{"formula": "Hf2CrIn", "sg": "P4/mmm", "case": "(110) surface, 11.5 Å film", "xc": "DFT (PBEsol)", "mean distance to the nearest neighbour [Å]": 2.763, "distance between the film's outermost nuclei [Å]": 9.555, "shortest distance between two atoms [Å]": 2.594}
{"formula": "cubic TaNb6In", "sg": "Pm-3", "case": "neutral Nb on the Ta site, 32 atoms/cell", "xc": "DFT (r2SCAN)", "density of states within about 0.4 eV of the Fermi level [states/eV per atom]": 0.936}
{"formula": "trigonal PdTe2", "sg": "P-3m1", "case": "Cd incorporated on the Pd sublattice, 5.56% Cd substitution", "xc": "MS-B86bl", "density of states within about 0.4 eV of the Fermi level [states/eV per atom]": 0.485}
{"formula": "scheelite-type CaSeO4", "case": "neutral Se-site vacancy, 24-atom supercell, referenced to the pure elements", "xc": "rev-vdW-DF2", "remark": "doubtful: it includes the strain energy of another functional's geometry", "formation energy [eV]": 6.15}
{"formula": "BaPt2Sb2", "sg": "C2/m", "case": "(110) surface, 9.5 Å film", "xc": "hybrid DFT (HSE06)", "density of states within about 0.2 eV of the Fermi level [states/eV per atom]": 0.408}
{"formula": "monoclinic In4Al3P4As3", "sg": "Cm", "case": "Ge incorporated on the P sublattice (site 3 of 4), 1-in-12 replacement", "xc": "MGGAC", "remark": "doubtful", "net spin moment of the cell [μB]": 0.163, "largest spin moment on one atom [μB]": 0.020}
{"formula": "V4Ni3", "sg": "P6/mmm", "xc": "hybrid DFT (HSE06)", "formation energy [eV per atom]": -0.10}
{"formula": "monoclinic Mg4CdBeS3Te3", "sg": "Cm", "xc": "DFT (PBEsol)", "formation energy [eV per atom]": -0.89}
{"formula": "orthorhombic TaNb2MoS8", "sg": "Pmm2", "case": "neutral S-site vacancy (site 2 of 4), 24 atoms/cell", "xc": "HSE06+D3(BJ)", "density of states within about 0.4 eV of the Fermi level [states/eV per atom]": 0.301}
{"formula": "rhombohedral β-CuCNS", "case": "Se incorporated on the C sublattice, 12.5% Se substitution", "xc": "revTPSS", "computed widest gap near the Fermi level [eV]": 1.405, "computed gap between filled and empty levels [eV]": 0.433, "experimental value": "undoped CuCNS (beta, hexagonal (rhombohedral), R3m): band gap 3.6 eV (powder, UV-visible absorption)"}
{"formula": "tetragonal Mg2Zn3S4Se", "sg": "I-4m2", "case": "(100) surface plane, 7.8 Å thick layer", "xc": "DFT (r2SCAN)", "surface energy [J/m²]": 0.55}
{"formula": "hexagonal Y3Ag3Si2Ge", "sg": "P-62m", "case": "(10-10) surface plane, 12.1 Å thick layer", "xc": "hybrid DFT (HSE06)", "density of states within about 0.2 eV of the Fermi level [states/eV per atom]": 0.119}
{"formula": "rhombohedral Sc8PTe3S3", "sg": "R-3m", "case": "neutral N interstitial, 30-atom supercell, referenced to the pure elements", "xc": "DFT (r2SCAN)", "formation energy [eV]": -1.75}
{"formula": "tetragonal Ti9InPd17", "sg": "I4mm", "xc": "DFT (r2SCAN)", "lattice constant a [Å]": 9.808, "lattice constant c [Å]": 8.663}
{"formula": "monoclinic CdZn5O6", "sg": "Cm", "xc": "DFT (r2SCAN)", "volume [Å³ per atom]": 12.6}
{"formula": "monoclinic Mg2CdZn3S6", "sg": "Cm", "xc": "r²SCAN0", "computed widest gap near the Fermi level [eV]": 4.353, "computed gap between filled and empty levels [eV]": 4.353}